HSE06 gives HfMg5 in Cmmm, No. 65 an energy of formation of 0.13 eV/atom.
r²SCAN gives MnGaSi in I4/mmm, No. 139 (+1% biaxial strain in the (001) plane) a strain normal to the (001) plane of -0.618 %.
HSE06 predicts that HfNb2V3N6 in P312 (remark: doubtful) has a calculated band gap of 0.00 eV.
r²SCAN gives In2TiH6 in C2/m, No. 12 (remark: doubtful: it includes the strain energy of another functional's geometry) an energy of formation of 0.17 eV/atom.
LDA gives KAsS2 in P-3m1, No. 164 an elastic constant C13 of 33.23 GPa, an elastic constant C33 of 100.3 GPa, an elastic constant C44 of 31.98 GPa, a Poisson's ratio (Hill average) of 0.258, a longitudinal speed of sound in a polycrystal of 5.354 km/s and a transverse speed of sound in a polycrystal of 3.055 km/s.
GGA-PBEsol predicts that Ti3Cu in Pm-3n, No. 223 has a shear modulus (Hill average) of 59.62 GPa, a Young's modulus (Hill average) of 155.6 GPa, an elastic constant C11 of 236.9 GPa, an elastic constant C12 of 80.53 GPa, an elastic constant C44 of 49.68 GPa and a Poisson's ratio (Hill average) of 0.304.
revTPSS gives ScFeO3 in R-3c, No. 167 a density of states within about 0.2 eV of the Fermi level of 0.597 states/eV per atom, a spin polarisation near the Fermi level of -45.40 % and a largest spin moment on one atom of 3.603 μB. When ScFeO3 (R3c) is measured, the ordered moment is 3.71 μB (for Fe, roughly, at 5 K).
GGA-PBEsol gives TiPdGe in P-62m a density of states within about 0.2 eV of the Fermi level of 0.546 states/eV per atom.